HSE06@PBE gives Ba3BPO3 (P63/mmc, #194) a theoretical VBM–CBM gap of 2.17 eV.
HSE06@PBE predicts that HfZrSr2O6 (P4/mmm, #123) has a theoretical VBM–CBM gap of 5.34 eV.
HSEsol gives SbBiCl4I4 (Pmmm, #47) a theoretical VBM–CBM gap of 0.00 eV.
GW (G0W0 from LDA) predicts that tetragonal perovskite NbKO3 (+2.4% uniaxial strain along [100]) has a theoretical VBM–CBM gap of 2.76 eV.
Experimentally, unstrained ZrBaO3 (perovskite, Pm-3m) has a band gap of 5.0 eV (powder, optical spectroscopy). GW (G0W0 from LDA) predicts that cubic ZrBaO3 (+1.6% uniaxial strain along [111]) has a theoretical VBM–CBM gap of 4.82 eV.
Experimentally, BaTiO3 (Pm-3m) has a band gap of 3.41 eV (thermal gap from high-temperature equilibrium conductivity (above 600 C), conductivity minimum vs PO2). GW (G0W0 from PBE) predicts that cubic BaTiO3 (Pm-3m) has a theoretical VBM–CBM gap of 3.05 eV.
PBE gives a sheet of BiSbTe3 a theoretical VBM–CBM gap of 0.80 eV.
LDA predicts that GaInCu2O4 (P-3m1, #164) (+2.25% shear strain between [1-100] and [0001]) has a theoretical VBM–CBM gap of 0.48 eV.
r2SCAN0 gives HfSiC2 (R3m, #160) a theoretical VBM–CBM gap of 2.91 eV.
PBE gives WNb3 (P4/mmm) (-0.8% biaxial strain in the (100) plane) a theoretical VBM–CBM gap of 0.00 eV.
Measurements on Sn3SSe5 (alloy, P-3m1) find an optical gap of 1.41 eV (300 K, piezoreflectance). PBE predicts that Sn3SSe5 (P3m1, #156) has a theoretical VBM–CBM gap of 0.47 eV.
HSE06@PBE gives Ge5SiN8 (I-4) a theoretical VBM–CBM gap of 3.96 eV.
In experiments on In0.5Al0.5N (alloy, wurtzite, P63mc), the optical gap is 2.56 eV (film, sputtered on sapphire, degenerate n-type 10^20-10^21 cm-3, Burstein-Moss shifted). PBE predicts that ordered In0.5Al0.5N (P3m1, #156) (+1% biaxial strain in the (0001) plane) has a theoretical VBM–CBM gap of 1.03 eV.
r2SCAN+SOC predicts that BiLiO2 (R-3m, #166) has a theoretical VBM–CBM gap of 1.18 eV.
PBE predicts that Al2GaScN4 (P-42m, #111) has a theoretical VBM–CBM gap of 2.91 eV.
PBE0@PBE gives AlYSe3 (R-3c, #167) a theoretical VBM–CBM gap of 2.23 eV.